DFT results

With DFT-r2SCAN, we obtain for the (110) surface plane of WTi₃Mo₂C₆ in C2/m (8.6 Å film) a work function of 3.91 eV. Calculations on the (101̄0) surface plane of SrAu₂Cu in R3̄m (3.8 Å film) with DFT-PBEsol yield a work function of 4.56 eV. With DFT-PBEsol, we obtain for the (001) surface plane of In₈Sn in I4/mmm (10.0 Å film) a work function of 3.94 eV. With DFT-r2SCAN, we obtain for the (0001) surface plane of MoIr₃ in P6₃/mmc (8.7 Å film) a work function of 5.37 eV. Calculations on the (110) surface plane of Mg₅Pd₄In₄ in I4/m (8.6 Å film) with vdW-DF2 yield a work function of 3.82 eV. Calculations on the (110) surface plane of Fe₂PtPdNi₂ in P4/mmm (5.6 Å film) with DFT-HSE06 yield a work function of 4.53 eV. With rVV10, we obtain for an isolated sheet of AgC₂S₂O₆F₆ in P1̄ (1 layer) a work function of 7.09 eV. With DFT-PBEsol, we obtain for the (110) surface plane of Nb₂IrPd in P4/mmm (7.9 Å film) a work function of 4.28 eV. Calculations on the (001) surface plane of MoCo₂ in Cmcm (8.2 Å film) with DFT-PBEsol yield a work function of 4.95 eV. Calculations on the (010) surface plane of Nb₂TiVO₈ in Cmmm (10.0 Å film) with r2SCAN+D3(BJ)-ATM (remark: doubtful: the cells may differ in a second way, such as a distortion that only some of them made, so their differences needn't come from the stated change) yield a work function of 4.76 eV. With DFT-HSE06, we obtain for the (100) surface plane of ZrAu₂ in I4/mmm (7.1 Å film) a work function of 4.04 eV. Experiment gives Mo2C (phase not stated) a work function of 4.74 eV. With DFT-r2SCAN, we obtain for the (110) surface of Mo2C in Pbcn (3.7 Å film) a work function of 3.50 eV. With r2SCAN+SOC, we obtain for the (11-20) surface of La2RhAs2 in P63/mmc (8.5 Å film) a work function of 3.59 eV. In experiments on IrSi (Pnma), the work function is 5.08 eV (photoemission in UHV). Calculations on the (100) surface plane of IrSi in P2₁/c (12.6 Å film) with optPBE-vdW yield a work function of 5.16 eV. With DFT-HSE06, we obtain for the (101) surface plane of Ti₃Nb₂Ru₅ in P4/mmm (12.0 Å film) a work function of 3.56 eV. Calculations on the (100) surface plane of ZrInAl₂ in I4̄m2 (6.0 Å film) with DFT-HSE06 yield a work function of 4.16 eV. With DFT-PBEsol, we obtain for the (100) surface plane of CrRu₂ in Pnma (10.3 Å film) a work function of 4.53 eV. Calculations on a (001)-oriented film of AgNiO₂ (about 7 Å thick (on the ordered crystal's own axes), with Na for the outermost Ag) with DFT-PBEsol yield a work function of 4.01 eV. Calculations on the (010) surface plane of Pd₅CuGa₆ in Cmmm (6.5 Å film) with DFT-HSE06 yield a work function of 4.71 eV. With DFT-HSE06, we obtain for the (101) surface plane of Pt₃Ga in I4/mcm (9.0 Å film) a work function of 5.14 eV. Calculations on the (100) surface plane of Ga₃NPSb in Imm2 (7.3 Å film) with DFT (LDA) yield a work function of 4.59 eV. With MS0, we obtain for the (110) surface of Sr4YTe5 in I4/m (21.7 Å film) a work function of 1.93 eV. With DFT-r2SCAN, we obtain for the (110) surface plane of PtCu in Pmc2₁ (7.9 Å film) a work function of 5.00 eV. Calculations on the (110) surface of In5Sn6 in C2/m (16.2 Å film) with HISS yield a work function of 4.20 eV. Calculations on the (101̄0) surface plane of GdCuCd in P6̄2m (19.2 Å film) with DFT-HSE06 yield a work function of 3.14 eV. With r2SCAN+SOC, we obtain for the (10-10) surface of Mg3La3PdAu2 in P-62m (6.7 Å film) a work function of 2.76 eV. With DFT-HSE06, we obtain for the (112̄0) surface plane of RuRh₃Co₂ in P3m1 (6.6 Å film) (remark: doubtful) a work function of 4.40 eV. With DFT-HSE06, we obtain for the (112̄0) surface plane of Mo₃MnAl₂C₂ in P3m1 (7.4 Å film) (remark: doubtful) a work function of 3.92 eV. Calculations on the (110) surface of Ta8Nb3 in C2/m (8.9 Å film) with DFT-HSE06 yield a work function of 4.12 eV. Calculations on the (110) surface plane of TiMnRhCo in F4̄3m (4.2 Å film) with DFT-r2SCAN (remark: doubtful) yield a work function of 4.33 eV. Calculations on the (010) surface plane of Y₂IrSi in Amm2 (4.1 Å film) with optB88-vdW yield a work function of 2.29 eV. With PBEsol+SOC, we obtain for a (001)-oriented film of HfAg (about 13 Å thick) a work function of 4.26 eV.